Na2LiGaI4 (I4/mmm) by GGA-PBEsol -> lowest optical-branch frequency at the BZ center (negative for an imaginary mode) -50.47 cm⁻¹
ordered Rb0.5K0.5O (C2/c), +2.25% [001] uniaxial strain, lateral dimensions fixed by HSE -> lowest optical-branch frequency at the BZ center (negative for an imaginary mode) 60.39 cm⁻¹
ordered In0.5Ga0.25Al0.25P (Pm), -1% [010] uniaxial strain by PET-OMAD-S (machine-learned potential) -> lowest optical-branch frequency at the BZ center (negative for an imaginary mode) 48.56 cm⁻¹
ScCuOS (R-3m) by GGA-PBEsol -> lowest optical-branch frequency at the BZ center (negative for an imaginary mode) 105.2 cm⁻¹
NiGaGe (P4/nmm) by SG4 -> lowest optical-branch frequency at the BZ center (negative for an imaginary mode) 95.24 cm⁻¹
In6AlAs7 (I-4m2) by GGA-PBEsol -> lowest optical-branch frequency at the BZ center (negative for an imaginary mode) 34.86 cm⁻¹, average κ_L at 300 K 13.92 W/m·K, κ_L perpendicular to c at 300 K 16.00 W/m·K, isotropic average of the lattice thermal conductivity tensor at 300 K in the absence of isotopic disorder 13.94 W/m·K
half-Heusler TiCoSb (F-43m) by GGA-PBEsol -> lowest optical-branch frequency at the BZ center (negative for an imaginary mode) 238.6 cm⁻¹, average κ_L at 300 K 24.65 W/m·K, isotropic average of the lattice thermal conductivity tensor at 300 K in the absence of isotopic disorder 25.23 W/m·K; vs observed: thermal conductivity = 12 W/(m K) (300 K)
SrZrSi2O7 (C2) by GGA-PBEsol -> lowest optical-branch frequency at the BZ center (negative for an imaginary mode) 54.17 cm⁻¹, one-third of the trace of the high-frequency dielectric tensor 3.431, directionally averaged long-wavelength refractive index 1.852
GaSF (R3m), 6 GPa by HSE06+D3 -> lowest optical-branch frequency at the BZ center (negative for an imaginary mode) 119.1 cm⁻¹
LaBrI2 (Cmcm), (010) biaxial strain, ε = -1.5% by rVV10 -> lowest optical-branch frequency at the BZ center (negative for an imaginary mode) 48.35 cm⁻¹
GdCuOSe (P4/nmm), +1.5% uniaxial strain along [100] by HSE -> lowest optical-branch frequency at the BZ center (negative for an imaginary mode) 50.74 cm⁻¹
Sr2PtCu3 (R-3m) by MACE-MPA-0 (machine-learned potential) -> lowest optical-branch frequency at the BZ center (negative for an imaginary mode) 65.51 cm⁻¹
AuInTe2 (P1), +1.6% biaxial strain in the (001) plane by r²SCAN -> lowest optical-branch frequency at the BZ center (negative for an imaginary mode) 21.17 cm⁻¹
D022 NbPd3, applied [110]–[001] shear of +5.4% by GGA-PBEsol -> lowest optical-branch frequency at the BZ center (negative for an imaginary mode) 140.9 cm⁻¹
ordered RbBr0.75I0.25 (Cmmm) by r²SCAN -> lowest optical-branch frequency at the BZ center (negative for an imaginary mode) 29.47 cm⁻¹, one-third of the trace of the high-frequency dielectric tensor 2.472, directionally averaged long-wavelength refractive index 1.572
ordered Cd0.2Hg0.6Zn0.2S (Imm2), 2 GPa by PET-MAD-S 1.6 (machine-learned potential) -> lowest optical-branch frequency at the BZ center (negative for an imaginary mode) 15.12 cm⁻¹
B19′ NiTi, +2% [100] uniaxial strain by r²SCAN -> lowest optical-branch frequency at the BZ center (negative for an imaginary mode) 149.0 cm⁻¹
IrRhHgGa (F-43m) by HSE -> lowest optical-branch frequency at the BZ center (negative for an imaginary mode) 132.7 cm⁻¹
V2S3 (R-3c), 4 GPa by r²SCAN -> lowest optical-branch frequency at the BZ center (negative for an imaginary mode) 127.1 cm⁻¹
PtNiSi (P42/mmc) by HSE -> lowest optical-branch frequency at the BZ center (negative for an imaginary mode) 106.7 cm⁻¹
ordered Cd0.5Zn0.5S (Pmn21) by r2SCAN+D3(BJ) -> lowest optical-branch frequency at the BZ center (negative for an imaginary mode) 46.82 cm⁻¹, one-third of the trace of the high-frequency dielectric tensor 5.501, directionally averaged long-wavelength refractive index 2.345
FeCu4S4 (I-42m), 1.5 GPa by r²SCAN -> lowest optical-branch frequency at the BZ center (negative for an imaginary mode) 82.43 cm⁻¹
ordered In2STe1.5Se0.5 (P1), (010) biaxial strain, ε = +2% by r²SCAN -> lowest optical-branch frequency at the BZ center (negative for an imaginary mode) 33.70 cm⁻¹
Al4NAs3 (Amm2), (010) biaxial strain, ε = +3% by HSE -> lowest optical-branch frequency at the BZ center (negative for an imaginary mode) -163.5 cm⁻¹
Hf4O2AsTe (P-6m2) by SevenNet-l3i5 (machine-learned potential) (remark: doubtful: it relaxed to a cell whose proportions differ from the given one's by over 8%) -> lowest optical-branch frequency at the BZ center (negative for an imaginary mode) 39.85 cm⁻¹
FePtF6 (R-3), constrained to the CuPtF6 lattice by GGA-PBEsol -> lowest optical-branch frequency at the BZ center (negative for an imaginary mode) 133.9 cm⁻¹
Lu4Au3Li (P4/mmm), constrained to the Y4Au3Li lattice by GGA-PBEsol -> lowest optical-branch frequency at the BZ center (negative for an imaginary mode) 31.80 cm⁻¹
rock-salt InN, +1.5% [110] uniaxial strain by GFN1-xTB (tight binding) -> lowest optical-branch frequency at the BZ center (negative for an imaginary mode) 246.8 cm⁻¹
YInSe2 (R3m) by GGA-PBEsol -> lowest optical-branch frequency at the BZ center (negative for an imaginary mode) 47.84 cm⁻¹
Rh4GaAlSn2 (Pmmm) by r²SCAN -> lowest optical-branch frequency at the BZ center (negative for an imaginary mode) 72.23 cm⁻¹
La2SeF2Cl2 (R-3m) by r2SCAN+D3(BJ) -> lowest optical-branch frequency at the BZ center (negative for an imaginary mode) 55.74 cm⁻¹
β-Sn (I41/amd), +0.5% [001] uniaxial strain by HSE -> lowest optical-branch frequency at the BZ center (negative for an imaginary mode) 48.01 cm⁻¹